Simulation summary

- Al4Si3P8 (P3m1): DD-RSH-CAM computed band-gap energy 0.9 eV
- PrGaO3 (Pnma), ion: O, by: vacancy, directions: 1: a search for hops corrected in HSE06 (with a learned potential, which alone relaxed some or all structures) (remark: here with no correction for the supercell's size) HSE06 migration energy for vacancy-mediated O diffusion along the most favorable pathway 0.35 eV
- LaSr3AsSe3 (I-43m, #217), (100) surface plane: r²SCAN+rVV10 valence band maximum below the vacuum level 4.2 eV
- Ac2Ba2GeS3 (Pmma, #51): r²SCAN+rVV10 modulus of elasticity in shear 32 GPa, Young's modulus of elasticity 79 GPa
- MoTl2O6 (Aea2, #41): r2SCAN density 8.26 g/cc, E_compound − E_competing phases 40 meV per atom, cohesive energy 4.31 eV atom⁻¹
- SnW13V3Sb (I4mm, #107): r2SCAN compression modulus 195 GPa
- antimony(III) selenide (Sb2Se3) (P21/c, #14): HSE06+D3 atomic volume 26 Å^3/atom; vs experiment: Sb2Se3 (Pnma): volume 27.09 Å³/atom (diffraction)
- LaYS3 (Ibca), (110) surface: r2SCAN specific surface energy 0.7 J m⁻²